- VRu2Si (Fm-3m, no. 225), at a pressure of 5 GPa: DFT (PBEsol) (remark: not the ground state) V/N 12.4 Å³ per atom
- CdGa4As4Se (R3m, no. 160): M08-SO calculated band gap 2.65 eV
- Hg3Zn5S5Se3 (P3m1, no. 156): Stillinger-Weber (force field) elastic constant C44 24.97 GPa, Poisson's ratio (Hill) 0.343, aggregate compressional wave velocity V_P 4.287 km/s, polycrystalline shear wave velocity 2.098 km/s, Debye temperature derived from elastic moduli 247.6 K
- Sc2Ni2Si (Immm, no. 71), under biaxial strain of -0.75% in the (001) plane: DFT-LDA V/N 14.4 Å³ per atom
- corundum-type vanadium sesquioxide (R-3c, no. 167), under uniaxial strain of +0.8% in the [0001] direction: r2SCAN meta-GGA unit cell dimension a 4.959 Å, c lattice constant 14.12 Å, mass density 4.965 g/cc, mean nearest-neighbour distance 1.971 Å, shortest bond length from O to its first coordination sphere 1.971 Å, maximum first-shell O–neighbour separation r_max 2.067 Å; vs measured: unstrained V2O3 (corundum, R-3c): density = 4.87 g/cm³ (given as specific gravity); unstrained V2O3 (karelianite, R-3c): a = 4.954, c = 14.008 Å
- InZnAs2 (P2/m, no. 10): optB88-vdW density of states N(E) averaged over approximately E_F ± 0.2 eV 0.392 states/eV per atom, ⟨v_F⟩ 7.694 10⁵ m/s
- ordered Mg0.25Zn0.75O (P-4m2, no. 115): r2SCAN0 calculated band gap 3.97 eV; vs measured: Mg0.25Zn0.75O (alloy, wurtzite, P63mc): band gap = 3.8 eV (film, 300 K, optical absorption)
- AgZn2AlSe2S2 (Fmm2, no. 42): optB86b-vdW ΔH_mix relative to AgZn2AlSe4 (I-42m) and AgZn2AlS4 (I-42m) 7.845 meV per atom
- monoclinic silver carbonate, at a pressure of 2.5 GPa: DFT (PBEsol) lowest optical phonon frequency at Γ (imaginary shown as negative) 17.22 cm^-1
- Zn2SiO4 (zinc silicate) (Cmmm, no. 65): MACE-MPA-0 (machine-learned potential) modulus of rigidity (Hill average) 48.46 GPa, E_Hill 132.3 GPa, Poisson's ratio (Hill) 0.365, aggregate compressional wave velocity V_P 6.593 km/s, polycrystalline shear wave velocity 3.036 km/s, Debye temperature derived from elastic moduli 471.9 K; vs measured: Zn2SiO4 (willemite, R-3): Debye temperature = 815 K (298 K, calorimetric, effective value from heat capacity at room temperature)
- Li3NbS3Te (R3m), +2% biaxial strain in the (0001) plane, other dimensions held: PBEsol+DMFT largest lasting magnetic moment of any d shell in the paramagnetic regime 0.033 μB, max. d-shell μ_inst 1.667 μB
- LiHfRhSn (F-43m, no. 216): DFT (PBEsol) K_0 143 GPa
- ordered InAs0.2Sb0.8 (I-4m2, no. 119): PET-MAD-S 1.6 (machine-learned potential) E_f -0.25 eV atom⁻¹
- Fe (iron) (Fm-3m, no. 225), at a pressure of 7.5 GPa: DFT-LDA (remark: doubtful) V/N 9.4 Å³ per atom; vs measured: Fe (Fm-3m) at ambient pressure: volume = 11.58 Å³/atom (diffraction)
- Ga4PNSb2 (Amm2, no. 38): r2SCAN meta-GGA V/N 21.6 Å³ per atom
- SrMgPd6 (P4/mmm, no. 123): DFT (PBEsol) elastic constant C33 145.4 GPa, elastic constant C44 53.23 GPa, Poisson's ratio (Hill) 0.368, aggregate compressional wave velocity V_P 4.205 km/s, polycrystalline shear wave velocity 1.923 km/s, Debye temperature derived from elastic moduli 253.8 K
- Mg2Cu3PtZn6 (Imm2, no. 44): r2SCAN meta-GGA density of states N(E) averaged over approximately E_F ± 0.4 eV 0.327 states/eV per atom, highest phonon frequency at q = 0 for the cell used in the calculation 308.0 cm^-1
- ordered Hg0.4Cd0.6 (C2/m, no. 12): WC density of states N(E) averaged over approximately E_F ± 0.2 eV 0.298 states/eV per atom
- ScSbS2 (C2/c, no. 15): r2SCAN meta-GGA V/N 23.8 Å³ per atom
- Rb2TlAsO4 (Imm2): PBEsol0 calculated minimum direct band gap 5.561 eV
- SnPbGe2 (Pmc21), +1.6% biaxial strain in the (001) plane, other dimensions held: r2SCAN meta-GGA lowest optical phonon frequency at Γ (imaginary shown as negative) 30.06 cm^-1
- Be4Te3O (P-43m): N12-SX calculated band gap 0.50 eV
- TiAu4 (I4/m, no. 87), under uniaxial strain of +0.75% in the [100] direction: r2SCAN meta-GGA c lattice constant 3.951 Å, mass density 16.35 g/cc, mean nearest-neighbour distance 2.805 Å, shortest bond length from Au to its first coordination sphere 2.790 Å, maximum first-shell Au–neighbour separation r_max 3.059 Å, average Poisson strain -0.312 %; vs measured: unstrained TiAu4 (D1a, I4/m): a = 6.46, c = 3.975 Å
- Sn2PtSe6 (P-31m, no. 162): r2SCAN+rVV10 V/N 25.2 Å³ per atom
- zinc-blende beryllium sulfide (F-43m, no. 216), under biaxial strain of +2% in the (110) plane, other dimensions fixed: DSH calculated band gap 4.63 eV; vs measured: unstrained BeS (F-43m): band gap = 5.5 eV
- ordered Mg0.5Cd1.5Pd (P6/mmm, no. 191): PET-OMat-S (machine-learned potential) elastic constant C44 30.43 GPa, Poisson's ratio (Hill) 0.404, aggregate compressional wave velocity V_P 3.453 km/s, polycrystalline shear wave velocity 1.386 km/s, Debye temperature derived from elastic moduli 169.3 K
- rock-salt lead selenide (Fm-3m, no. 225), under biaxial strain of -1.2% in the (110) plane: PET-OMAD-S (machine-learned potential) lowest optical phonon frequency at Γ (imaginary shown as negative) 47.08 cm^-1
- MgY2B6 (P6/mmm, no. 191): HSE06 hybrid DFT K_0 165 GPa
- Al3B2As5 (Imm2, no. 44): r2SCAN meta-GGA V/N 18.9 Å³ per atom
- Hf2Zr3N4 (P-3m1): HSE06 hybrid DFT (remark: doubtful: it includes the strain energy of another functional's geometry) E_f -1.65 eV atom⁻¹
- Sr2Zn2Al (Immm): DFT (PBEsol) E_f -0.22 eV atom⁻¹
- Be3ZnS2Se2 (R3m, no. 160), under biaxial strain of -1.5% in the (0001) plane: mBJ calculated minimum direct band gap 3.560 eV